DFT results

[r2SCAN] (40-1) monoclinic La3Ge2Si2 surface [C2/m]: E_surf = 0.8 J m-2
[HSE06] alpha-AlO(OH): calculated smallest direct gap = 7.63 eV
[r2SCAN] rhombohedral Rh5AuGa4 [R-3m]: cell volume per atom = 14 A^3/atom
[r2SCAN] trigonal Mg2Al2Te2Se3 [P-3m1]: net magnetization = 0.0 μB per atom
[the RPA on a reaction (on r²SCAN's orbitals, with some energies from r²SCAN)] rhombohedral LiMgH3 [R3c] (remark: from its rivals): average H2 desorption energy for complete release (RPA) = 1.14 eV per molecule
[r2SCAN] trigonal Pu2O2S [P-3m1]: ΔE_f = -3.1 eV per atom
[r²SCAN+U] Al2MoF9 [P-3m1]: K_0 = 122 GPa
[PBEsol] Ti2ZnIn [P4/mmm], (001) surface: E_surf = 2.0 J m-2
[r2SCAN] MgTi2B6 [P6/mmm]: mass per unit volume = 3.84 g/cm³, energy above the convex hull of competing phases = 10 meV per atom, crystal binding energy relative to isolated atoms = 6.15 eV per atom, DOS at E_F = 0.09 per eV per atom
[r2SCAN] Nb4BeC2 [Cmcm]: ΔE_f = -0.5 eV per atom
[r²SCAN+U] tetragonal Ba4Nd4Cu4MnTi3O22 [P4mm]: ΔE_f = -2.8 eV per atom
[r²SCAN+DMFT at 600 K with U = 5 eV, paramagnetic] monoclinic Li2RuO3 [C2/m], u: 5.0, double counting: following, bands: r2scan, kelvin: 600: DMFT spectral gap in the paramagnetic state = 0.0 eV, largest long-lived local moment of the paramagnet along a single axis from dynamical mean-field theory = 1.40 μ_B, largest DMFT instantaneous local moment m_inst along the spin quantisation axis = 1.92 μ_B [experiment: Li2RuO3 (monoclinic dimerized honeycomb (valence bond crystal), P21/m): band gap = 0.11 eV (single crystal, 300 K, infrared reflectance with Tauc-Lorentz fit)]